DFT results

Task: estimate the HISS result for rhombohedral Be₂SrK₂F₈ (R3̄m).
Answer: calculated maximum gap around the Fermi energy 10.80 eV and calculated energy gap between occupied and unoccupied states 10.80 eV

Task: estimate the HSE06 result for a neutral vacancy on the F sublattice in tetragonal GdSF (P4/nmm) (simulation box of 24 atoms) (remark: doubtful: the run may have ended in a false, metastable or unconverged electronic or spin state).
Answer: calculated maximum gap around the Fermi energy 1.482 eV, calculated energy gap between occupied and unoccupied states 0.000 eV and net spin magnetisation per cell 55.75 Bohr magnetons
Experiment gives undoped GdSF (P4/nmm) a band gap of 2.53 eV (optical absorption edge).